Calculated properties

DFT-r2SCAN run on AgCoTe4 (P2/m, monoclinic) finished: atomic volume = 25.9 Å3/atom
DFT-r2SCAN run on TaPt (P4/nmm), -1.5% biaxial strain in the (100) plane finished: atomic volume = 16.5 Å3/atom
DFT-r2SCAN run on Ga3B2NAs4 (R3m, rhombohedral) finished: atomic volume = 16.7 Å3/atom
DFT-r2SCAN run on SrGeSSe (P4/mmm) finished: atomic volume = 25.7 Å3/atom
DFT-PBEsol run on CuCrO2 (Cmcm), -3% uniaxial strain along [100] finished: atomic volume = 10.3 Å3/atom; vs measured: unstrained CuCrO2 (R-3m): volume 10.91 Å³/atom (diffraction)
DFT-PBEsol run on LiNbO3-type lithium metatantalate, under biaxial strain of -0.8% in the (10-10) plane finished: atomic volume = 10.4 Å3/atom; vs measured: unstrained LiTaO3 (R3c): volume 10.56 Å³/atom (diffraction)
optPBE-vdW run on Cd3ZnSe2Te2 (R3m) finished: atomic volume = 31.7 Å3/atom
MS1 run on BiTaK2O6 (Fm-3m, cubic) finished: atomic volume = 13.8 Å3/atom